First-principles data

Calculations on Tl3NaTe4 [I422] with HSE06 yield a formation energy of -0.38 eV/atom.
With r²SCAN, we obtain for Mn2Ba2RaO8 [R-3m] a volume of 15.8 Å³/atom.
Calculations on ZnIn2Te4 [I-4] with HSE06 with spin-orbit coupling yield a calculated band gap of 1.38 eV. When it is measured, the band gap is 1.4 eV (roughly, a direct gap, at an unstated temperature, by optical absorption).
Calculations on vanadium phosphorus trisulfide [P-31m] with r2SCAN+rVV10 yield a formation energy of -0.79 eV/atom.
With r²SCAN, we obtain for Os3W7B2C6 [P-6m2] (no spin) a density of 16.48 g/cm³, a cohesive energy of 7.84 eV/atom and a states at Fermi level of 0.225 per eV per atom.
Calculations on Er5Si3 [P63/mcm] with r²SCAN yield a volume of 23.5 Å³/atom.
With r2SCAN with spin-orbit coupling, we obtain for RbCu2VS4 [Ama2] a Rashba coefficient of the conduction edge in r2SCAN of 0.02 eV Å and a valley splitting of the valence edge in r2SCAN of 0.000 meV.
With r²SCAN, we obtain for ThLiAs [I4/mmm] a shear modulus of 47.2 GPa and a Young's modulus of 114 GPa.